Computed values

NaIn2GaI4 in P2/m, No. 10 by GGA-PBEsol => cell volume per atom 36.3 Å3/atom
BaIn2O4 in R-3m, No. 166 by vdW-DF2 => cell volume per atom 19.1 Å3/atom; vs lab value: BaIn2O4 (P21/c): volume = 14.68 Å³/atom (diffraction)
Zr4Fe2IrRh in P4/mmm by GGA-PBEsol => cell volume per atom 16.5 Å3/atom
Ni2SnSb in P-6m2, No. 187 by GGA-PBEsol => cell volume per atom 16.7 Å3/atom
CdGd3O in R-3m by HSE => cell volume per atom 22.9 Å3/atom
SiSbTe3 in Cm, No. 8 by rev-vdW-DF2 => cell volume per atom 29.0 Å3/atom
Hf3Ga2 in P4/mbm, No. 127 by r²SCAN => cell volume per atom 19.1 Å3/atom
Mn2Fe3Pt2Ni in Pmm2, No. 25 by SevenNet-l3i5 (machine-learned potential) (remark: not the ground state) => cell volume per atom 12.3 Å3/atom
InGa4PSb4 in I-4 by r²SCAN => cell volume per atom 28.0 Å3/atom
Cs2SnH5F in I4mm by DFT-LDA => cell volume per atom 17.7 Å3/atom
Nb2PtPd3 in Pmm2, No. 25, +0.75% (100) biaxial strain by GGA-PBEsol => cell volume per atom 15.4 Å3/atom
Ti2Co3Zn in R-3m, No. 166 by r²SCAN => cell volume per atom 12.5 Å3/atom
Mo in Im-3m, +2.4% uniaxial strain along [001] by r²SCAN => cell volume per atom 15.9 Å3/atom; vs lab value: unstrained Mo (Im-3m): volume = 15.59 Å³/atom (diffraction)
Pd3S in Cmcm, No. 63 by HISS => cell volume per atom 15.6 Å3/atom
normal spinel Mg2TiO4 by rigid-ion Morse (force field) => cell volume per atom 10.8 Å3/atom
YCuC in P42/mmc by r²SCAN => cell volume per atom 15.8 Å3/atom